Computed values

Formula & Symmetry & Case & Theory & Remark & Calculated band gap [eV] & expt. \\
\hline
NbAg$_{3}$Te$_{2}$S$_{2}$ & No. 35 & - & r2SCAN meta-GGA & - & 1.27 & - \\
gallium mononitride(11$\bar{2}$0) surface & - & t$_{film}$ = 11.1 Å & WC & - & 1.90 & bulk GaN (wurtzite, P63mc): band gap 3.4 eV (at Γ) \\
InAlGa2 & Pmmm & - & GGA-PBE & - & 0.00 & - \\
GaAgSeTe & No. 156 & - & PBE+D3(BJ) & - & 0.00 & - \\
titanium(IV) oxide(B) & - & - & HSE06 hybrid DFT & - & 4.50 & band gap 3.0 eV (TiO2 (B), n-type) \\
FeCrTe$_{2}$(10$\bar{1}$0) surface & No. 164 & t$_{film}$ = 6.9 Å & GGA-PBEsol & - & 0.00 & - \\
zirconium titanate(010) surface & No. 11 & t$_{film}$ = 7.2 Å & DFT-LDA & - & 3.19 & bulk ZrTiO4 (alloy, Pbcn): band gap 3.65 eV (diffuse reflectance at room temperature) \\
W3GeSi5 & C2 & - & LAK & - & 0.19 & - \\
SnPdCuAg(100) surface & No. 31 & t$_{film}$ = 6.8 Å & MS2 & - & 0.00 & - \\
yttrium orthoniobate(001) surface & No. 13 & t$_{film}$ = 5.3 Å & PBE0@PBE & - & 6.82 & bulk YNbO4 (C2/c): optical gap 4.4 eV (luminescence excitation spectrum) \\
CdCaF$_{4}$(100) surface & No. 59 & t$_{film}$ = 3.9 Å & PBE+D3 & - & 4.07 & - \\
Al$_{4}$PAs$_{2}$Sb(11$\bar{2}$0) surface & No. 156 & t$_{film}$ = 10.2 Å & PBE0@PBE & - & 2.33 & - \\
δ′-niobium(III) nitride(10$\bar{1}$0) surface & - & t$_{film}$ = 12.8 Å & GGA-PBE & - & 0.00 & bulk NbN (phase not stated): band gap 0 eV (a metal, no gap) \\
In$_{2}$TeS(100) surface & No. 31 & t$_{film}$ = 4.2 Å & HSE06 hybrid DFT & doubtful & 1.60 & - \\
β-NaFeO2-type zinc germanium dinitride & - & - & GGA-PBE & - & 1.95 & band gap 3.3 eV (orthorhombic) \\
monoclinic aluminum orthoniobate(100) surface & - & t$_{film}$ = 11.6 Å & HSE06@PBE & - & 5.40 & - \\
ZnBe$_{3}$S$_{2}$Te$_{2}$(11$\bar{2}$0) surface & No. 160 & t$_{film}$ = 3.8 Å & GGA-PBE & - & 3.15 & - \\
copper chromium disulfide & No. 160 & - & HSE06 hybrid DFT & - & 1.16 & CuCrS2 (R3m): band gap 0.83 eV (nanostructure, UV-vis-NIR absorption) \\
Hf3ZrO8 & I-42m & - & HSE06@PBE & - & 6.39 & - \\
hafnium(IV) oxide(100) surface & No. 29 & t$_{film}$ = 10.4 Å & HSE06@PBE & - & 5.94 & bulk HfO2 (monoclinic, P21/c): band gap 6.0 eV (approximate) \\
Na$_{2}$HCl(11$\bar{2}$0) surface & No. 166 & t$_{film}$ = 3.7 Å & GGA-PBE & - & 3.47 & - \\
BiSbS3 & R3m & - & DFT-LDA & - & 0.16 & - \\
Sn$_{6}$CuAu$_{5}$ & No. 148 & - & GGA-PBEsol & - & 0.00 & - \\
cuprite red copper oxide(111) surface & - & t$_{film}$ = 7.5 Å & HSE06 hybrid DFT & - & 1.88 & bulk Cu2O (Pn-3m): band gap 2.0 eV (0 K) \\